Calculated properties

| Compound | Symmetry | Case | Method | Result | experimental value |
|---|---|---|---|---|---|
| Al₅CuNi₂ | Pm | - | DFT-PBEsol | lattice parameter a 4.392 Å; unit-cell edge length b 2.870 Å; cell parameter along the c axis 8.684 Å; density 4.947 g/cc; ⟨dNN⟩ 2.473 Å; conventional unit cell angle β 104.4 ° | - |
| HfN₃NbTi | I4mm | -0.5% uniaxial strain along [110] | DFT-PBEsol | lattice parameter a 3.091 Å; cell parameter along the c axis 13.19 Å; density 9.522 g/cc; ⟨dNN⟩ 2.124 Å; distance from nitrogen to the closest atom in its first coordination shell 2.095 Å; maximum distance from N to its first-shell neighbors 2.334 Å | - |
| insoluble anhydrite (anhydrous calcium sulfate) | - | +1.6% uniaxial strain along [100] | DFT-r2SCAN | E_strained − E_unstrained 0.954 meV per atom; applied uniaxial stress (σ > 0 for tension) 1.933 GPa | - |
| zinc silicon nitride (ZnSiN₂) | P3m1 | - | LAK | me* 0.27 m0 | - |
| BiInSe₂Te | R3m | - | PBE+D3(BJ) | density 7.099 g/cc; ⟨dNN⟩ 2.883 Å; lattice parameter a 4.168 Å; cell parameter along the c axis 28.42 Å; average Bi-site bond length (6 nearest neighbors) 2.975 Å | - |
| WMoS2Se2 | Pm | +3% biaxial strain in the (001) plane, other dimensions held | HSE06@PBE | calculated electronic band gap 0.98 eV | WMoS2Se2 (alloy, P63/mmc): optical gap = 1.74 eV (nanostructure, UV-Vis absorbance) |
| ScYO3 | R32 | - | DFT (LDA) | me* 2.17 m0 | - |
| Ti7V | P-6m2 | - | GFN1-xTB (tight binding) | V/N 17.4 Å3/atom | - |